PBEsol gives a (110)-oriented surface of rock-salt zinc oxide (4.5-Å-thick slab) a surface energy per unit area of 1.8 J m-2.
PBEsol gives RhO2 [P42/mnm] a density of states N(E) averaged over approximately E_F ± 0.4 eV of 0.559 states/eV per atom.
LDA gives a Li-on-Ni substitution (Li_Ni) in VPtNi [Imm2] (x_Li = 20%) a density of states N(E) averaged over approximately E_F ± 0.4 eV of 0.834 states/eV per atom.
PBEsol predicts that ordered Na0.5Li1.5SbNbO6 [R3] (remark: doubtful: it includes the strain energy of another functional's geometry) has a ΔH_mix relative to Li2SbNbO6 (R3) and Na2SbNbO6 (R3) of 17.67 meV per atom.
RPBE gives a (100)-oriented surface of MoAs2 (molybdenum diarsenide) [I4/mmm] (8.4-Å-thick slab) a work function of 4.3 eV.
PBEsol gives ordered Sn2.5Ge0.5N4 [Pm] a ρ of 5.907 g/cm³, an average nearest-neighbour interatomic distance of 1.979 angstrom, an a-axis lattice constant of 8.564 angstrom, a b-axis lattice constant of 3.371 angstrom, a unit-cell edge length c of 8.682 angstrom and a ∠(a, c) of the conventional cell of 119.2 deg.
r²SCAN predicts that a (010)-oriented surface of Al5InN6 [C2/m] (8.9-Å-thick slab) (remark: doubtful: it includes the strain energy of another functional's geometry) has a surface energy per unit area of 3.5 J m-2.
LDA gives a (010)-oriented surface of ordered Mg0.5Zn0.5O [Pmc21] (5.7-Å-thick slab) an ionisation energy of 6.8 eV.
PBE gives In2GaAsSb2 [Imm2] a bulk modulus of 42 GPa.
PBE+D3(BJ) predicts that a free-standing 2D crystal of ordered Mo0.5W0.5S2 [C2/m] (1 ML) has a cleavage energy E_cl of 0.5 J m-2.
PBEsol gives a free-standing 2D crystal of ordered W0.5Mo0.5Te2 an electron affinity χ of 3.7 eV.
SCAN gives a free-standing 2D crystal of 24H-cadmium iodide (3L) an ionisation energy of 6.6 eV.
PBE gives a (10-10)-oriented surface of TaVC2 [R-3m] (5.3-Å-thick slab) a work function of 4.3 eV.
Experimentally, MnNi2Sb (Fm-3m) has a volume of 13.50 Å³/atom (diffraction). PBEsol predicts that Heusler MnNi2Sb [Fm-3m] has a V/N of 13 A^3/atom.
PBEsol predicts that a (111)-oriented surface of L12 MnNi3 (6.1-Å-thick slab) has a density of states N(E) averaged over approximately E_F ± 0.2 eV of 1.409 states/eV per atom, a spin polarisation in the vicinity of the Fermi level of -24.32 % and a maximum spin magnetic moment on a single atom of 3.501 μB.
PBEsol predicts that a neutral missing Al atom (V_Al) (site 2 of 6) in Al6P5As [Pm] (24-atom host supercell, chemical potentials taken from the elemental phases) has an E_form of 4.8 eV.